First-principles data

TiCo₂As (Fm3̄m)
functional: DFT (r2SCAN)
enthalpy of formation: -0.30 eV per atom

ScIr6Sn (Fm-3m)
functional: DFT (r2SCAN)
enthalpy of formation: -0.31 eV per atom

cubic Nb₃Sn
functional: DFT (r2SCAN)
enthalpy of formation: -0.23 eV per atom
expt.: NbSn0.3333 (alloy, Pm-3n): formation enthalpy -21.59 kJ/mol (298 K, Knudsen effusion mass spectrometry at high temperature)

Na₂Ni₃Mn₂Sn₂O₁₀ (P1̄)
functional: PBE0
enthalpy of formation: -1.67 eV per atom

Ba2Ag4O3 (P63/mmc)
functional: DFT (r2SCAN)
enthalpy of formation: -1.16 eV per atom

Mg2MoO5 (C2/m)
functional: DFT (r2SCAN)
enthalpy of formation: -2.55 eV per atom

(C₂H₅ON)(As₄O₆) (P1̄)
functional: HSE06+D3
enthalpy of formation: -0.83 eV per atom

HfOs₃B (Pm3̄m)
functional: DFT-PBEsol
enthalpy of formation: -0.29 eV per atom

TiFeSi (Pnma)
functional: DFT (r2SCAN)
enthalpy of formation: -0.65 eV per atom

Ga₅Ge₂ (Aea2)
functional: DFT (r2SCAN)
enthalpy of formation: 0.01 eV per atom

ordered Ge₀.₅Si₀.₅Se₂ (C2/m)
functional: r2SCAN+rVV10
enthalpy of formation: -0.40 eV per atom

Cs9SrW5TcO24 (P1)
functional: hybrid DFT (HSE06)
enthalpy of formation: -2.18 eV per atom